Simulation summary

## ZrSn3S7Se in P3m1
PET-MAD-S 1.6+D3(BJ) (machine-learned potential) results
incompressibility: 39 GPa

## CoMg in Pm-3m
MACE-MPA-0 (machine-learned potential) results
volume per atom: 14 A^3/atom
experimental value: CoMg (Fd-3m): volume = 15.57 Å³/atom (diffraction)